BiCuS2 in Pnma / r2SCAN+D4 / cell volume per atom 21.6 A^3/atom [experimental value: volume 21.85 Å³/atom (diffraction)]
MoSi2P4 in P63/mmc / DFT (r2SCAN) / cell volume per atom 19.1 A^3/atom
NaC6 in P6_3/mmc, hexagonal / r2SCAN+rVV10 / cell volume per atom 10.3 A^3/atom
NbOF3 in I4, tetragonal / r2SCAN+rVV10 / cell volume per atom 13.4 A^3/atom
Ta2PdSi in I4/mcm, tetragonal / DFT-PBE / cell volume per atom 16.2 A^3/atom
LiInSe2 in R-3m, rhombohedral / r2SCAN+rVV10 / cell volume per atom 21.3 A^3/atom
LiTlO2 in P-4m2, tetragonal / DFT (r2SCAN) / cell volume per atom 12.9 A^3/atom
MgMn(CO3)2 in R32, rhombohedral / r2SCAN+U / cell volume per atom 9.8 A^3/atom